Computed values

Within r²SCAN, Ni6Ge2Si (space group P-62m) is found to have a volume of 12 A^3/atom.

Within r²SCAN, orthorhombic TaVSi (space group Pnma) is found to have an E_f of -0.7 eV/atom.

the tetragonal Sc₅Ti₂Al₁₃ (115) surface (space group P4/mmm) was studied in r²SCAN, where its surface energy σ equals 1.2 J/m^2.

trigonal PbHg₂S₂O₆F₈ (space group P3̄) was studied in HSE06+D3, where its computed minimum direct band gap equals 4.09 eV, its computed SOC-corrected band gap equals 3.24 eV, its ρ_calc equals 5.23 g/cm^3 and its decomposition energy (negative if stable) equals 16 meV atom⁻¹.

Within GGA-PBEsol, orthorhombic V₃C₂ (space group Cmcm) is found to have a volume of 10 A^3/atom.

Sc18Sb4N17 (space group P-3m1) was studied in r²SCAN+rVV10, where its net magnetization equals 0.0 Bohr magnetons per atom.

3C-SiC was studied in derived from a search for surface states (r²SCAN), where its fraction of the bulk semilocal band gap retained at the surface equals 36 %.

triclinic La₃GdW₆O₂₄ (space group P1) was studied in r²SCAN, where its bulk modulus B_0 equals 65 GPa.

Within r²SCAN+U, rhombohedral Cs₂CoTe₃O₁₂ (space group R3̄m) is found to have a maximum local moment m_max of 1.05 Bohr magnetons, a saturation magnetic polarisation J_s of 0.00 T and a ferromagnetic stabilization energy relative to the lowest competing magnetic order of -2 meV per magnetic atom.

RbScHf3N5 (space group R3m) was studied in r²SCAN, where its percentage area of the main crystallographic form in the equilibrium habit equals 59 %, its Wulff shape elongation equals 1 and its Wulff shape sphericity Ψ equals 0.67.

Within the study of doping limits (r²SCAN, against HSE06's band edges), tetragonal ordered Mg₀.₅Cd₀.₂₅Zn₀.₂₅O (space group I4̄2m) is found to have an n-type Fermi-level limit below E_C of -1.43 eV and a p-type pinning level E_pin − E_VBM of 0.26 eV.

Within HSE, orthorhombic LiVMoS₄ (space group Pmma) is found to have a net magnetization of 0.0 Bohr magnetons per atom.

HfW3Cl10 (space group R-3) was studied in r²SCAN+rVV10, where its computed electronic band gap equals 3.4 eV.

Within HSE06+D3, rhombohedral Bi₂Se₃ (space group R3̄m) is found to have a computed electronic band gap of 0.6 eV. As measured, it has a band gap of 0.27 eV (tetradymite, 298 K).

cubic Rh₂O₃ (space group Ia3̄) was studied in r²SCAN, where its G-modulus equals 89 GPa and its modulus of elasticity in tension equals 237 GPa.

Within r²SCAN, Ti3WC4 (space group P63/mmc) is found to have a bulk modulus B_0 of 297 GPa.

rhombohedral Sc₃InS₆ (space group R3) was studied in r²SCAN, where its volume equals 21 A^3/atom.

monoclinic K₂PbZnO₄ (space group P2/c) was studied in HSE, where its computed electronic band gap equals 2.6 eV.

Within r²SCAN, orthorhombic HfNiP (space group Pnma) is found to have a bulk modulus B_0 of 202 GPa.

LuAlO₃ perovskite was studied in r²SCAN, where its G-modulus equals 128 GPa and its modulus of elasticity in tension equals 323 GPa.

the tetragonal Tl₅Te₃ (110) surface (space group I4/mcm) was studied in r²SCAN+rVV10, where its surface energy σ equals 0.4 J/m^2.

RuTa2O6 (space group P42/mnm) was studied in r²SCAN+U, where its G-modulus equals 86 GPa and its modulus of elasticity in tension equals 229 GPa.

triclinic SnNbS₃ (space group P1̄) was studied in r²SCAN+rVV10, where its volume equals 22 A^3/atom.

Within r²SCAN+rVV10, Bi2S3 (space group P63mc) is found to have a volume of 26 A^3/atom. When Bi2S3 (Pnma) is measured, the volume is 24.91 Å³/atom (diffraction).

Within r²SCAN, the orthorhombic Mg₄Si₇O₁₈ (110) surface (space group Cccm) is found to have a surface energy σ of 1.2 J/m^2.

cubic Ti₄CN₃ (space group Pm3̄m) was studied in r²SCAN, where its surface energy γ of the lowest-energy face in its most stable termination at the nitrogen-rich limit equals 1.39 J/m^2 and its electron work function for the energetically most favorable surface orientation and termination in the nitrogen-rich limit equals 2.81 eV.

Within r²SCAN, orthorhombic KAs (space group P2₁2₁2₁) is found to have a ρ_calc of 3.02 g/cm^3, a decomposition energy (negative if stable) of -24 meV atom⁻¹ and a cohesive energy of 2.45 eV/atom.

Within the study of adsorption in HSE06 (starting from r²SCAN's structures), the trigonal PbTcO₃ (101̄0) surface (space group P31c) is found to have a H₂O adsorption energy (HSE06) of -0.80 eV.

monoclinic RbZr₄Cl₅ (space group P2₁/m) was studied in r²SCAN+rVV10, where its ρ_calc equals 4.17 g/cm^3, its decomposition energy (negative if stable) equals 40 meV atom⁻¹, its cohesive energy equals 4.82 eV/atom and its DOS at E_F equals 0.13 per eV per atom.

orthorhombic CrTi₂O₆ (space group Pmma) was studied in r²SCAN, where its volume equals 10 A^3/atom.

triclinic Ca₇Y₅Os₄O₂₄ (space group P1) was studied in r²SCANh, where its E_f equals -2.8 eV/atom.

orthorhombic Y₈Bi₇Te₉ (space group Pmm2) was studied in r²SCAN+rVV10, where its net magnetization equals 0.0 Bohr magnetons per atom.